Calculated properties

We ran PET-MAD-S 1.6 (machine-learned potential) on NaAg₄Br₅ (C2/m) and found that its average volume per atom is 24.7 Å^3/atom.

We ran MACE-MPA-0 (machine-learned potential) on TiS (P6₃mc) and found that its average volume per atom is 19.0 Å^3/atom. In experiments on TiS (R-3m), the volume is 14.86 Å³/atom (diffraction).

When BaCd₃S₄ (Pm-3m) is calculated with DFT (PBE), the average volume per atom is 24.7 Å^3/atom.

When Nb₄VSi (P4/mcc) is calculated with DFT (PBEsol), the average volume per atom is 16.5 Å^3/atom.

When Mg4S3Te (Cm) is calculated with PET-MAD-S 1.6 (machine-learned potential), the average volume per atom is 25.2 Å^3/atom.

We ran DFT-LDA on Cu2O (Pn-3m) (+3% uniaxial strain along [111]) and found that its average volume per atom is 12.2 Å^3/atom. When unstrained Cu2O (Pn-3m) is measured, the volume is 12.97 Å³/atom (diffraction).

When K₂LiGdCl₆ (Fm-3m) is calculated with PBE+U, the average volume per atom is 28.5 Å^3/atom.

When CdZn₄S₅ (R3m) is calculated with MACE-MPA-0 (machine-learned potential), the average volume per atom is 21.3 Å^3/atom.

We ran DFT (PBE) on 18R-ZnS and found that its average volume per atom is 20.2 Å^3/atom. Measurements on ZnS (16-layer polytype, P63mc) find a volume of 19.78 Å³/atom (diffraction).

When NaLaSn₂O₆ (P4/mmm) (P = 9 GPa) is calculated with PET-OMAD-S+D3(BJ) (machine-learned potential), the average volume per atom is 12.4 Å^3/atom.

When Ti₂CO₂ (I-4m2) (P = 3 GPa) is calculated with DFT (PBE), the average volume per atom is 12.6 Å^3/atom.

We ran DFT (PBEsol) on antiperovskite ZnCo₃C and found that its average volume per atom is 10.0 Å^3/atom.